AlMo(OH)6 (R3) by r²SCAN+U+rVV10 -> energy of formation -1.66 eV/atom
Tl₄InAs₃ (Pc) by r²SCAN+rVV10 -> energy of formation -0.01 eV/atom
SnMo₄O₆ (P4/mbm) by r2SCAN -> energy of formation -1.72 eV/atom
VAsO₄ (Cmmm) by r²SCAN+U -> energy of formation -1.90 eV/atom
CsAuAs2 (R-3) by r2SCAN -> energy of formation -0.45 eV/atom
CsSbF₆ (caesium hexafluoroantimonate) (R-3m) by PBE0 -> energy of formation -2.67 eV/atom
Ac₂AlTiO₆ (Cmmm) by r²SCAN+U -> energy of formation -3.61 eV/atom
beta-diboron trioxide by r²SCAN0 -> energy of formation -2.60 eV/atom; vs lab value: B2O3 (phase not stated): formation enthalpy = -1272.8 kJ/mol, or -2.6383 eV/atom (298 K, crystalline)
LiFeO₂ (lithium iron dioxide) (P4₁2₁2) by r²SCAN+U -> energy of formation -1.92 eV/atom; vs lab value: LiFeO2 (alloy, Fm-3m): formation enthalpy = -750.7 kJ/mol, or -1.945 eV/atom (solution calorimetry)
PdF₂ (palladium difluoride) (I4₁/amd) by r2SCAN -> energy of formation -1.34 eV/atom; vs lab value: PdF2 (P42/mnm): formation enthalpy = -495 kJ/mol, or -1.71 eV per atom (at 298 K, by solution calorimetry)
Co₅Se₄I₂ (P-4m2) by r²SCAN+rVV10 -> energy of formation -0.19 eV/atom
YMnZn (P6₃/mmc) by r2SCAN -> energy of formation -0.21 eV/atom